{"compound": "Ca3GeO5", "space_group": "P6_3mc, hexagonal", "method": "r2SCAN", "mean atomic volume [Å^3/atom]": 14.3}
{"compound": "TlLuTe2", "space_group": "P6_3/mmc, hexagonal", "method": "HSE06", "calculated electronic band gap [eV]": 0.79}
{"compound": "MgNiIrGa", "space_group": "F-43m, cubic", "method": "r2SCAN", "shear modulus [GPa]": 54, "Young's modulus (Y) [GPa]": 145}
{"compound": "GdInCl6", "space_group": "R-3, rhombohedral", "method": "r2SCAN", "net magnetization [μB/atom]": 0.88}
{"compound": "CsMgBi", "space_group": "P6_3/mmc, hexagonal", "method": "r2SCAN+rVV10", "heat of formation [eV per atom]": -0.51}
{"compound": "CaMnTc2O6", "space_group": "P42/nmc", "method": "r2SCAN+U", "mean atomic volume [Å^3/atom]": 11.2}
{"compound": "MgMn2Co6Ge4", "space_group": "P6/mmm, hexagonal", "method": "r2SCAN", "maximum on-site magnetic moment [μ_B]": 3.90, "net magnetization [T]": 0.00, "energy of the lowest non-ferromagnetic order relative to the ferromagnetic state [meV per magnetic atom]": -47}
{"compound": "beta-Mn2V2O7", "space_group": "C2/m, monoclinic", "method": "r2SCAN+U", "net magnetization [μB/atom]": 0.91}
{"compound": "B2O3", "space_group": "C2, monoclinic", "method": "HSE06", "calculated electronic band gap [eV]": 7.54, "expt.": "B2O3 (phase not stated): band gap = 9.0 eV"}
{"compound": "MnZrO3", "space_group": "R-3, rhombohedral", "method": "r2SCAN", "calculated smallest direct band-gap energy E_g,dir [eV]": 2.99}
{"compound": "CaCN2", "space_group": "R-3m, rhombohedral", "method": "r2SCAN", "K_0 [GPa]": 75}
{"compound": "KAuTe", "space_group": "P-6m2", "method": "r2SCAN", "mean atomic volume [Å^3/atom]": 31.6, "expt.": "KAuTe (P63/mmc): volume = 30.36 Å³/atom (diffraction)"}